DFT results

* C1 Mn2 (#87): r2SCAN meta-GGA cell volume per atom 11.8 Å³ per atom
* Ca15 O48 Sb1 Sc1 Se15 (#1): r²SCANh cell volume per atom 14.0 Å³ per atom
* Ac3 Cu4 Ge4 (#71): r2SCAN meta-GGA incompressibility 83 GPa
* Cs1 N5 Zr4 (#166): DFT (PBEsol) incompressibility 167 GPa
* ZrAs₂ (zirconium diarsenide) (#140), (1 0 0) face: r2SCAN meta-GGA γ_surf 1.17 J/m^2
* S7 Se2 (#144): r²SCAN+rVV10 cell volume per atom 27.5 Å³ per atom
* C3 Cs1 Se6 Ta6 (#162): r2SCAN meta-GGA incompressibility 52 GPa
* GaV₂O₄ spinel (#227): DFT (PBEsol) calculated density 5.48 g cm⁻³, energy above the convex hull of competing phases 71 meV/atom, electronic DOS g(EF) 0.45 per eV per atom
* NbO₂ (niobium(IV) oxide) (#33): G0W0 with spin-orbit coupling calculated energy band gap 1.09 eV; vs measured: NbO2 (I41/a): band gap = 0.88 eV
* Rb2Ti2O5 (C2/m), (001) surface: r2SCAN meta-GGA γ_surf 0.34 J/m^2
* Zr4AgHg3 (I4/mmm): r2SCAN meta-GGA (remark: the magnetic order is undecided) maximum on-site magnetic moment 0.48 μB, Js 0.00 T, magnitude of the spin polarisation of the Fermi-level density of states 0.00 %, energy of the lowest non-ferromagnetic order relative to the ferromagnetic state -4 meV per magnetic atom
* wurtzite aluminium antimonide: HSE06 hybrid DFT calculated minimum direct band gap 1.65 eV, calculated band gap in the presence of spin-orbit coupling 1.41 eV; vs measured: AlSb (F-43m): band gap = 1.62 eV (300 K); AlSb (cubic): smallest direct gap = 2.3 eV (4.2 K, at the Γ point)
* Nb₂O₅ (diniobium pentoxide) (#62): r2SCAN meta-GGA modulus of rigidity (G) 44 GPa, modulus of elasticity in tension 110 GPa; vs measured: Nb2O5 (P2/m): shear modulus = 58.5 GPa (polycrystal, 295 K, sonic resonance); Nb2O5 (phase not stated): Young's modulus = 180 GPa (298 K)
* Bi1 Cs1 Mg1 (#62): r²SCAN+rVV10 calculated density 5.75 g cm⁻³, energy above the convex hull of competing phases 105 meV/atom, atomisation energy per atom 2.25 eV per atom
* BeAl₂O₄ (beryllium aluminium oxide) (#227): DFT-LDA calculated density 3.80 g cm⁻³, energy above the convex hull of competing phases 53 meV/atom; vs measured: BeAl2O4 (Pnma): density = 3.76 g/cm³
* Pb2Ti3O8 (Pbam): HSE06 hybrid DFT calculated energy band gap 4.01 eV
* Li2 O15 U3 V2 (#141): HSE06 hybrid DFT calculated minimum direct band gap 4.32 eV
* ErCl₂ (erbium(II) chloride) (#216): r²SCAN+D4 calculated density 5.38 g cm⁻³, energy above the convex hull of competing phases 116 meV/atom, electronic DOS g(EF) 0.19 per eV per atom
* CaGe2S5 (Cmce): r2SCAN meta-GGA modulus of rigidity (G) 14 GPa, modulus of elasticity in tension 36 GPa
* ZnSc3Ga5TiO15 (C2/m): r2SCAN meta-GGA incompressibility 162 GPa
* O48 Sn1 Ti16 Zn15 (#146): r²SCANh cell volume per atom 10.4 Å³ per atom
* Ga3GeS4 (P3m1): r2SCAN meta-GGA cell volume per atom 23.1 Å³ per atom
* H1 Hf5 O12 Sc1 (#14): HSE06 hybrid DFT calculated energy band gap 5.55 eV
* Au1 Li5 O4 (#12), (0 1 0) face: r2SCAN meta-GGA γ_surf 0.65 J/m^2
* As1 Ge8 Sb2 Te5 Zr8 (#99): r2SCAN meta-GGA cell volume per atom 21.3 Å³ per atom
* Al2 La2 Os1 Pt1 (#26), (0 1 0) face: r2SCAN meta-GGA γ_surf 1.17 J/m^2
* Mg1 O8 Tc2 (#164): r2SCAN meta-GGA cell volume per atom 16.1 Å³ per atom
* La2 O1 Te2 (#62): r2SCAN meta-GGA average surface energy of the equilibrium crystal shape 0.39 J/m^2, surface area fraction of the dominant form on the equilibrium crystal shape 35 %, Wulff shape flatness 1.18, degree of elongation of the equilibrium particle shape 1.6, Wulff crystal sphericity 0.87, E_f of a 5 nm nanoparticle -2.428 eV per atom
* Cu1 Mn1 S2 (#122): r2SCAN meta-GGA cell volume per atom 18.9 Å³ per atom
* Mo1 Na2 O6 Ti1 (#163): r2SCAN meta-GGA calculated density 3.90 g cm⁻³, atomisation energy per atom 5.43 eV per atom
* Ac3FeAl2O9 (C2/m), (100) surface: r²SCAN+U γ_surf 1.58 J/m^2
* B3 N4 Nd1 (#190), (0001) face, a different cut: r2SCAN meta-GGA γ_surf 1.44 J/m^2